Computed values

an optimally tuned hybrid with spin-orbit coupling predicts that 2H-WSe2 (P63/mmc, #194) has a calculated band gap of 1.2 eV. In the lab, it shows a band gap of 1.2 eV (2H).
r2SCAN+rVV10, against HSE06's band edges predicts that interstitial Fe in AgMg2AlTe4 (I-42m) has a donor depth below E_c of 0.72 eV, an acceptor transition level relative to the valence band maximum of 2.12 eV and a deepest defect level measured from the nearest band edge of 0.72 eV.
r2SCANh gives Mg1 O12 S3 Sn1 (R3c, #161) a calculated band gap of 4.5 eV.
r2SCAN+rVV10 gives TlPt2Se3 (P-3m1) a formation energy from the elements of -0.5 eV/atom.
r²SCAN gives La2CuS4 (P21/c) a crystallographic density D_x of 5.03 g cm⁻³, a decomposition energy ΔE_d (compound minus competing phases) of 1 meV/atom and an atomization energy per atom of 5.25 eV/atom.
r²SCAN predicts that a neutral nitrogen-site vacancy (V_N) in Ga1 N4 P1 Zn2 (I-4, #82) has a change in net magnetic moment per vacancy of 1 μ_B.
HSE gives Mg2HgZnSe4 (I-42m) a calculated minimum direct band gap of 2.14 eV and a calculated fundamental gap including spin–orbit effects of 2.01 eV.
r²SCAN predicts that SrNi2Ir3 (P6/mmm) has a shear modulus G of 87 GPa and a Young's modulus of 226 GPa.
r²SCAN predicts that BaGeN2 (Cmce) has a formation energy from the elements of -0.7 eV/atom.
r²SCAN predicts that the (110) surface plane of Al1 Co2 Sc6 (Immm, #71) has a specific surface energy of 1.4 J/m^2.
r2SCAN+rVV10 gives In2BiTe (R-3m) a crystallographic density D_x of 7.90 g cm⁻³, a decomposition energy ΔE_d (compound minus competing phases) of 48 meV/atom, an atomization energy per atom of 2.78 eV/atom and an electronic DOS g(E_F) of 0.35 per eV per atom.
r²SCAN predicts that Co2 Dy2 Mg1 (Immm, #71) has a shear modulus G of 29 GPa and a Young's modulus of 77 GPa.
r²SCAN predicts that a neutral N vacancy in orthorhombic MgSiN2 (Pna21) (N-rich) has a formation enthalpy of 5.8 eV.
r2SCANh gives RbTlSe3 (Cmc21) a calculated minimum direct band gap of 1.36 eV, a calculated fundamental gap including spin–orbit effects of 1.32 eV, a crystallographic density D_x of 5.41 g cm⁻³ and a decomposition energy ΔE_d (compound minus competing phases) of 39 meV/atom.
GGA-PBEsol predicts that Co2 Cu1 Ge1 Sn1 (Pmma, #51) (remark: the magnetic order is undecided) has a largest local moment of 0.37 μ_B, a J_s of 0.10 T, an absolute value of the spin polarization at E_F of 11 % and an energy gain of the FM state over the most stable alternative spin configuration of 1 meV per magnetic atom.
r²SCAN gives Co1 Fe1 Si1 (P-3m1, #164) a shear modulus G of 124 GPa and a Young's modulus of 318 GPa.